Calculated properties

crystal & space group & method & volume [Å³ per atom] & experiment \\
\hline
orthorhombic Ca11GaP9 & Iba2, no. 45 & r2SCAN & 22.8 & - \\
triclinic Cu3ZnV4O14 & P1, no. 1 & r2SCAN+U & 13.3 & - \\
Rb3CeBi3S8 & R-3m & r2SCAN+rVV10 & 30.0 & - \\
monoclinic Tb16B4Br23 & C2/m, no. 12 & r2SCAN+rVV10 & 28.1 & volume 28.26 Å³/atom (diffraction) \\
tetragonal Cs2ZrI2Br4 & I4/mmm, no. 139 & r2SCAN+rVV10 & 38.0 & - \\
rhombohedral Ba2Mg15Zn2 & R-3m, no. 166 & r2SCAN & 25.5 & - \\
monoclinic LaTaN3 & Cm, no. 8 & r2SCAN & 13.6 & - \\
Cs3Mn2InBr9 & P-3m1 & r2SCAN+U+rVV10 & 32.5 & - \\